{"compound": "RuNi", "space_group": "P4/mmm", "method": "r2SCAN", "ρλ along the c-axis [10⁻¹⁶ Ω m²]": 4.476}
{"compound": "PtCu3", "space_group": "Pm-3m", "system": "P = 4.5 GPa", "method": "PET-OMAD-S (machine-learned potential)", "remark": "without LO-TO splitting", "highest optical phonon frequency at Γ [1/cm]": 247}
{"compound": "Sc3SnC", "space_group": "Pm-3m", "method": "PBEsol", "bulk modulus K [GPa]": 109}
{"compound": "VNbC", "space_group": "P3m1", "system": "fixed TaNbC cell", "method": "PBEsol", "computed band-gap energy [eV]": 0.0}
{"compound": "akimotoite (MgSiO3)", "space_group": "R-3", "system": "P = 6 GPa", "method": "GLLB-SC", "me* [m_0]": 0.45}
{"compound": "AlB2-type NbB2", "space_group": "P6/mmm", "system": "P = 6 GPa", "experiment": "NbB2 (P6/mmm) at ambient pressure: resistivity 12 μΩ cm (293 K), electron–phonon coupling constant 0.36 (polycrystal, by McMillan's formula, McMillan formula from calorimetric Tc and Debye temperature); NbB2 (hexagonal, P6/mmm) at ambient pressure: resistivity 32 μΩ cm", "method": "r2SCAN", "phonon-limited basal-plane resistivity at 300 K [μΩ·cm]": 8.820, "300 K lattice-scattering resistivity along c [μΩ·cm]": 8.664, "e-ph coupling constant": 0.751, "conduction-electron mean free path at 300 K [nm]": 7.453}
{"compound": "L12 Pd3Ti", "method": "PBE", "remark": "doubtful", "near-Fermi-level density of states (DOS, window half-width ≈ 0.2 eV) [states/eV per atom]": 0.366}
{"compound": "Ta", "space_group": "Im-3m", "system": "+0.75% biaxial strain in the (001) plane", "method": "optB88-vdW", "near-Fermi-level density of states (DOS, window half-width ≈ 0.2 eV) [states/eV per atom]": 1.378, "average band velocity magnitude at EF [10⁵ m/s]": 5.835, "strain energy [meV/atom]": 1.422, "half-trace of the in-plane stress tensor (compression negative) [GPa]": 1.590}
{"compound": "YNi2B2C", "space_group": "I4/mmm", "system": "-2% (001) biaxial strain", "experiment": "unstrained YNi2B2C (I4/mmm): plasma energy 4.25 eV (by reflectance and electron energy loss), plasma energy 4.25 eV (reflectance and EELS)", "method": "r2SCAN", "near-Fermi-level density of states (DOS, window half-width ≈ 0.2 eV) [states/eV per atom]": 0.473, "direction-averaged Drude plasma frequency [eV]": 4.852, "free-carrier plasma energy in the ab plane [eV]": 4.870, "unscreened plasma frequency along c [eV]": 4.818, "direction-averaged resistivity scaling figure of merit (ρ0λ) [10⁻¹⁶ Ω m²]": 9.455, "ρλ figure of merit for basal-plane transport [10⁻¹⁶ Ω m²]": 9.646}
{"compound": "InGaN2", "space_group": "R-3m", "system": "-1% (0001) biaxial strain", "method": "PBEsol", "transverse wave speed cT in a polycrystalline solid [km s⁻¹]": 3.667, "Debye temperature from elastic constants [K]": 550.0}
{"compound": "Al2PN", "space_group": "P-4m2", "method": "r2SCAN+rVV10", "volume [Å³ per atom]": 15}
{"compound": "rock-salt SrS", "system": "+1% strain along the [001] axis, no transverse cell relaxation", "experiment": "unstrained SrS (Fm-3m): band gap 4.1 eV (298 K)", "method": "HSE06@PBE", "computed band-gap energy [eV]": 3.5}
{"compound": "CaAl2Si2-type BaMg2As2", "method": "HSE06@PBE", "computed direct band gap [eV]": 2.228}
{"compound": "hexagonal ZnTe", "space_group": "P63mc", "system": "[0001] axis strained uniaxially by +1.6%", "experiment": "unstrained ZnTe (P63mc): volume 27.59 Å³/atom (diffraction)", "method": "PBEsol", "volume [Å³ per atom]": 28}
{"compound": "TaWTiRu", "space_group": "F-43m", "method": "PBEsol", "lowest optical phonon frequency at Γ (imaginary shown as negative) [1/cm]": 159.7, "e-ph coupling constant": 0.241, "conduction-electron mean free path at 300 K [nm]": 14.11}
{"compound": "C15 LaPt2", "experiment": "volume 19.43 Å³/atom (diffraction)", "method": "r2SCAN", "volume [Å³ per atom]": 20}